r²SCANh run on orthorhombic BaV2O8Se (#62) finished: mean atomic volume = 14.1 Å³/atom [observed: volume 14.02 Å³/atom (296 K, diffraction)]
revTPSS run on monoclinic V2NaO4 (#15) finished: mean atomic volume = 11.7 Å³/atom [observed: volume 11.58 Å³/atom (293 K, diffraction)]
r²SCAN+rVV10 run on cubic yttrium gallium garnet (#230) finished: mean atomic volume = 11.5 Å³/atom [observed: volume 11.55 Å³/atom (diffraction)]
MS2 run on CdSb-type zinc monoarsenide finished: mean atomic volume = 18.9 Å³/atom [observed: volume 19.49 Å³/atom (300 K, diffraction)]